{"compound": "cubic Nb₃Sn", "system": "substitutional Zr impurity at the Nb site, 4.17% Zr substitution", "method": "r²SCAN", "remark": "doubtful: the average over energy may be far from the value at the Fermi level itself, and can even change the other way", "D(E) averaged from about 0.4 eV below to about 0.4 eV above E_F [states/eV per atom]": 1.102}
{"compound": "cubic BaSr", "space_group": "Pm3̄m, cubic", "method": "PBEsol", "aggregate shear-wave velocity V_S [km/s]": 1.335, "θ_D^el [K]": 116.2}
{"compound": "monoclinic Pb₂Ge₂SeS₂Te₃", "space_group": "Cm, monoclinic", "method": "r²SCAN", "D(E) averaged from about 0.4 eV below to about 0.4 eV above E_F [states/eV per atom]": 0.364}
{"compound": "rhombohedral Pb₂STe", "space_group": "R3̄m, rhombohedral", "system": "substitutional Se impurity at the S site, 1 of 7 replaced", "method": "PBEsol", "lattice constant a [Å]": 4.374, "c lattice constant [Å]": 21.47, "average distance from the dopant site to its 6 nearest neighbors [Å]": 3.054, "change in average atomic volume [%]": 0.723}
{"compound": "AlSb", "space_group": "F-43m", "system": "neutral Al interstitial, 32-atom cell, Sb-rich", "method": "PBE", "E_f [eV]": 2.70}
{"compound": "K3RbF2Cl2", "space_group": "Pm", "method": "PBE+D3(BJ)", "remark": "doubtful: the cell and its end members may not have kept one structure", "energy of mixing ΔE_mix (reference states: Rb₂FCl and K₂FCl, both in space group Pma2) [meV/atom]": -9.660}
{"compound": "trigonal InGa₂PAs₂", "space_group": "P3m1, trigonal", "system": "substitutional Se impurity at the As site (next to 1 Ga and 3 In), 25% Se substitution", "method": "PBEsol", "remark": "doubtful", "net spin magnetization integrated over the cell [Bohr magnetons]": 0.205, "largest local spin magnetic moment μ_spin [Bohr magnetons]": 0.030}
{"compound": "wurtzite MgO", "space_group": "P6₃mc, hexagonal", "experiment": "MgO (rock-salt, Fm-3m): band gap 7.8 eV (approximate)", "method": "HSE06", "theoretical width of the largest electronic gap close to E_F [eV]": 5.097, "theoretical E_gap (HOMO-LUMO) [eV]": 5.097}
{"compound": "alpha-quartz GeO₂(0001) slab", "system": "7.7 Å thick film", "method": "LDA", "EA [eV]": 6.06}
{"compound": "ferroelectric LiNbO3", "space_group": "R3c", "system": "(11-20) surface, 7.7 Å film", "method": "r²SCAN", "ionization potential (IP) [eV]": 7.49}
{"compound": "monoclinic Bi₂Sb₂S₃Te₃", "space_group": "Cm, monoclinic", "system": "freestanding sheet, 1-layer", "method": "LDA", "EA [eV]": 5.02}
{"compound": "hexagonal MoPb₂(0001) slab", "space_group": "P6₂22, hexagonal", "system": "10.1 Å thick film", "method": "PBEsol", "surface formation energy [J/m^2]": 0.16}
{"compound": "cubic Na₆CdCl₈", "space_group": "Fm3̄m, cubic", "system": "neutral Na vacancy, 30-atom host supercell", "method": "vdW-DF", "theoretical width of the largest electronic gap close to E_F [eV]": 4.493, "theoretical E_gap (HOMO-LUMO) [eV]": 0.000}
{"compound": "orthorhombic Ta₂O₅(010) slab", "space_group": "Cmmm, orthorhombic", "system": "13.1 Å thick film", "method": "PBE", "mean NN distance [Å]": 1.943, "film thickness measured between the outermost atomic centers [Å]": 11.11, "closest atom–atom distance [Å]": 1.893}
{"compound": "MgCo2S4", "space_group": "Fd-3m", "system": "I substituting for S, 1 in 16", "method": "PBEsol", "lattice constant a [Å]": 9.710, "average distance from the dopant site to its 4 nearest neighbors [Å]": 2.724, "change in average atomic volume [%]": 1.433}
{"compound": "trigonal ZnSiN₂(112̄0) slab", "space_group": "P3m1, trigonal", "system": "7.6 Å thick film", "method": "PBEsol+D3(BJ)", "ionization potential (IP) [eV]": 5.23}
{"compound": "orthorhombic CoCuGe₂(100) slab", "space_group": "Pmn2₁, orthorhombic", "system": "7.1 Å thick film", "method": "PBE", "WF [eV]": 4.52}
{"compound": "AlBN2", "space_group": "Cm", "system": "(010) surface, 4.1 Å film", "method": "PBEsol", "ionization potential (IP) [eV]": 4.91}
{"compound": "monoclinic Ni₂GeSi(001) slab", "space_group": "P2₁, monoclinic", "system": "9.2 Å thick film", "method": "PBE", "remark": "doubtful: it includes the strain energy of another functional's geometry", "surface formation energy [J/m^2]": 0.61}
{"compound": "GeSi11", "space_group": "P-4m2", "system": "neutral Ge vacancy, 48-atom cell", "method": "r²SCAN", "remark": "doubtful", "net spin magnetization integrated over the cell [Bohr magnetons]": 0.497, "largest local spin magnetic moment μ_spin [Bohr magnetons]": 0.034}
{"compound": "trigonal CdZn₃O₄(112̄0) slab", "space_group": "P3m1, trigonal", "system": "8.2 Å thick film", "method": "HSE06@PBE", "EA [eV]": 4.76}
{"compound": "sphalerite (ZnS)", "experiment": "volume 19.78 Å³/atom (diffraction)", "method": "PET-MAD-S 1.6 (machine-learned potential)", "V/N [Å3/atom]": 19.6}
{"compound": "1T-TiSe2", "space_group": "P-3m1", "system": "sheet, 4 layers", "method": "r²SCAN", "WF [eV]": 5.50}
{"compound": "monoclinic TaMoSe₄", "space_group": "Cm, monoclinic", "method": "PBE+D3(BJ)", "V/N [Å3/atom]": 20.2}